{"compound": "Cu₂ZrHf", "space_group": "P4/mmm, #123", "method": "DFT (r2SCAN)", "remark": "metallic, and in good metals electrons carry most of the heat", "ratio of bulk modulus to shear modulus": 2.90, "longitudinal wave velocity [km/s]": 4.42, "sound velocity v_T (shear mode) [km/s]": 2.15, "mean sound velocity v_m [km/s]": 2.42, "Debye temperature θ_D [K]": 279, "lower limit of lattice thermal conductivity [W/m·K]": 0.73}
{"compound": "La₆GeSe₂S₃", "space_group": "C2/m, #12", "method": "r2SCAN+rVV10", "G [GPa]": 42.0, "tensile modulus [GPa]": 107, "Poisson's ratio": 0.27, "volumetric mass density [g/cm3]": 5.92, "B [GPa]": 77.3, "universal anisotropy index (5G_V/G_R + K_V/K_R − 6)": 1.8}
{"compound": "LiSnCO₇P", "space_group": "P2₁/m, #11", "method": "DFT (r2SCAN)", "band gap E_g neglecting spin-orbit coupling (r2SCAN) [eV]": 4.19}
{"compound": "V₂TiC₃", "space_group": "C2/m, #12", "method": "DFT (r2SCAN)", "ω_p [eV]": 4.46, "square root of the mean-square Fermi velocity [×10⁵ m/s]": 3.94, "ρ·λ [×10⁻¹⁶ Ω m²]": 10.4, "ω_p,min [eV]": 4.23, "largest principal plasma frequency [eV]": 4.86, "product of bulk resistivity and mean free path (ρ_0λ) along the optimal axis [×10⁻¹⁶ Ω m²]": 8.79}
{"compound": "RbH₄Cl", "space_group": "Pmmn, #59", "method": "DFT (r2SCAN)", "heat of formation [eV/atom]": -0.71}
{"compound": "Bi₅Gd₃O₁₂", "space_group": "I-43m, #217", "method": "DFT (r2SCAN)", "5d-projected electron count per Gd site in the occupied bands": 1.1, "occupied Gd 5d band centre relative to the VBM [eV]": -2.56, "4f-projected electron count per Gd site in the occupied bands": 7.1, "occupied Gd 4f band centre relative to the VBM [eV]": -2.32, "6s-projected electron count per Bi site in the occupied bands": 1.6, "occupied Bi 6s band centre relative to the VBM [eV]": -8.07}
{"compound": "Zr6Ir7Ga16", "space_group": "Fm-3m", "method": "DFT (r2SCAN)", "PDOS(E_F) of zirconium 4d orbitals per eV per atom of Zr": 1.08, "PDOS(E_F) of iridium 5d orbitals per eV per atom of Ir": 0.44, "PDOS(E_F) of gallium 4s orbitals per eV per atom of Ga": 0.050, "PDOS(E_F) of gallium 4p orbitals per eV per atom of Ga": 0.20}
{"compound": "S", "space_group": "C2221", "method": "r2SCAN+rVV10", "calculated band gap E_g [eV]": 1.83, "measured": "S (orthorhombic, Fddd): band gap 2.6 eV"}
{"compound": "CuCs₂I₃", "space_group": "C2/c, #15", "method": "r2SCAN+rVV10", "closest Cu–I contact distance [angstrom]": 2.52, "closest Cs–I contact distance [angstrom]": 3.77}
{"compound": "ScLaO₃", "space_group": "P6₃/mmc, #194", "method": "hybrid DFT (HSE06)", "calculated band gap E_g [eV]": 4.91, "measured": "ScLaO3 (Pnma): band gap 6.0 eV (onset of optical conductivity)"}
{"compound": "Ga₂BaTe₄", "space_group": "P4/nbm, #125", "method": "r2SCAN+rVV10", "calculated smallest direct gap including spin–orbit coupling (SOC) [eV]": 0.54}
{"compound": "ScAgBaS₃", "space_group": "P2₁/m, #11", "method": "DFT (r2SCAN)", "bulk elastic modulus [GPa]": 55}